First-principles data

formula, space group, case, observed, functional, remark, result
dhcp aluminum, P63/mmc, "neutral monovacancy (VAl) (site 1 of 2), 48-atom host supercell, chemical potentials taken from the elemental phases", -, EAM (force field), -, formation enthalpy 0.73 eV
TiNiCuZn, P4mm, "(110) surface, 8.6 Å film", -, GGA-PBEsol, -, density of states within about 0.2 eV of the Fermi energy 0.745 states/eV per atom
TiPd2Ag, Pmmn, -, -, MACE-MPA-0 (machine-learned potential), -, ΔEf -0.42 eV/atom
Cd3ZnSe4, Cm, "(010) surface, 10.5 Å film", -, GGA-PBEsol, -, ionisation energy 5.75 eV
Ba2ZrTiO6, Fm-3m, "substitutional Ta on the Ti site (TaTi), 1-in-4 replacement", "undoped Ba2ZrTiO6 (alloy, Pm-3m): band gap = 3.3 eV (diffuse reflectance)", GGA-PBEsol, -, computed largest Eg near the Fermi energy 2.417 eV; computed energy gap between occupied and unoccupied states 0.000 eV
(101)-oriented bismuth oxytelluride surface, I4/mmm, slab thickness = 3.8 Å, -, GGA-PBE, -, mean nearest-neighbour (NN) spacing 2.326 angstrom; vertical distance between the film's topmost and bottommost nuclei 1.947 angstrom; minimum distance between any two atoms 2.124 angstrom
(11-20)-oriented CaZnO2 surface, R-3m, slab thickness = 4.8 Å, -, r²SCAN, -, conduction band minimum below the vacuum level 2.63 eV
(010)-oriented Ag3SnP7 surface, P21/m, slab thickness = 11.0 Å, -, GGA-PBEsol, -, conduction band minimum below the vacuum level 4.95 eV
(100)-oriented ordered AgI0.5Br0.5 surface, P4/nmm, slab thickness = 4.3 Å, -, GGA-PBE, -, conduction band minimum below the vacuum level 3.70 eV
Al5PAs2Sb2, Cm, -, -, GGA-PBEsol, -, computed largest Eg near the Fermi energy 0.891 eV; computed energy gap between occupied and unoccupied states 0.891 eV
(100)-oriented hafnium silicon selenide surface, P4/nmm, slab thickness = 3.6 Å, -, DFT-LDA, doubtful: it includes the strain energy of another functional's geometry, surface formation energy 1.28 J/m²
(10-10)-oriented ordered Hf0.5Zr0.5 surface, R-3m, slab thickness = 6.4 Å, -, GGA-PBEsol, doubtful: it includes the strain energy of another functional's geometry, surface formation energy 1.77 J/m²
La2Co3, Cmce, "(110) surface, 4.3 Å film", -, GGA-PBEsol, -, surface formation energy 0.98 J/m²
(111)-oriented cubic titanium hydride surface, -, slab thickness = 23.0 Å, -, GGA-PBE, -, density of states within about 0.2 eV of the Fermi energy 0.654 states/eV per atom
(10-10)-oriented NiCdSn2 surface, P-3m1, slab thickness = 11.0 Å, -, vdW-DF2, -, surface formation energy 0.54 J/m²
In2GaAl2P5, Cm, "substitutional Sb on the P site (SbP) (site 3 of 5), 1-in-15 replacement", -, r²SCAN, -, ΔE_sub 0.77 eV
CuHFCl, R3m, "2D form, 4L", -, PBE+D3(BJ), -, thickness between the outermost atoms 20.06 angstrom; avg. interlayer spacing 5.608 angstrom
HfSn3Se2S6, -, 2D form, -, GGA-PBEsol, -, ionisation energy 6.37 eV
Zr2Nb3SiCN3, Cm, -, -, r²SCAN, doubtful: it includes the strain energy of another functional's geometry, ΔEf -0.93 eV/atom
Ga2AlInO6, Cm, -, -, SevenNet-l3i5 (machine-learned potential), -, ΔEf -2.04 eV/atom
Na2Li2Se3S, P3m1, -, -, GGA-PBE, -, electron effective mass m* 0.27 m_0
Pb2SnSe2Te, C2/m, "substitutional Na on the Sn site (NaSn), 1-in-5 replacement", -, r²SCAN, doubtful, ΔE_sub -1.44 eV
(11-20)-oriented ordered Mg0.5Cd0.5S surface, P3m1, slab thickness = 6.1 Å, -, r²SCAN, -, ionisation energy 6.43 eV
PbSnF4, C2221, "In substituting for Sn, 1 in 4", -, DFT-LDA, -, largest on-site spin moment 0.749 μB
Ba2SrCl6, P-62m, -, -, MACE-MPA-0 (machine-learned potential), -, polycrystalline shear modulus in the Voigt-Reuss-Hill approximation 14.41 GPa; E_VRH 37.77 GPa; second-order elastic constant C11 53.45 GPa; second-order elastic constant C12 28.61 GPa; second-order elastic constant C13 21.21 GPa; second-order elastic constant C33 50.87 GPa
(010)-oriented VCoSi surface, Pnma, slab thickness = 7.1 Å, -, r²SCAN, doubtful: it includes the strain energy of another functional's geometry, surface formation energy 3.24 J/m²
GeF2, P41212, -, "GeF2 (orthorhombic, P212121): density = 3.64 g/cm³ (298 K)", GGA-PBE, -, volumetric mass density 3.248 g cm⁻³; mean nearest-neighbour (NN) spacing 1.886 angstrom; a-axis lattice constant 5.193 angstrom; cell length c 8.390 angstrom; average bond length from Ge to its 4 closest atoms 2.093 angstrom
L10 NiPt, P4/mmm, "(110) surface, 5.8 Å film", -, LDA (VWN), doubtful: it includes the strain energy of another functional's geometry, surface formation energy 2.65 J/m²
tungsten, -, "thin film exposing the (110) face, ~11 Å thick, outermost W replaced by Fe", -, GGA-PBE, -, electron work function 4.18 eV
corundum-type In2O3, R-3c, "(0001) surface, 9.7 Å film", In2O3 (Ia-3): ionisation energy = 8.15 eV, GGA-PBEsol, -, ionisation energy 6.58 eV
TaNbC2, P4/mmm, -, -, GGA-PBEsol, -, volume per atom 11.0 Å³ per atom
SnGe2, P3m1, "Si substituting for Ge (next to 4 Sn), 1 in 16", -, r²SCAN, -, a-axis lattice constant 4.226 angstrom; cell length c 10.35 angstrom; mean dopant–neighbour distance over the 4 closest atoms 2.588 angstrom; relative change in mean atomic volume -0.494 %